Calculated properties

In experiments on Th6Mn23 (Fm-3m), the volume is 16.93 Å³/atom (diffraction). At the DFT (r2SCAN) level, cubic Th6Mn23 (Fm-3m) shows an average volume per atom of 18.3 Å³ per atom.
At the r2SCAN+rVV10 level, monoclinic Tb5ThAs6 (C2/m) shows an average volume per atom of 25.0 Å³ per atom.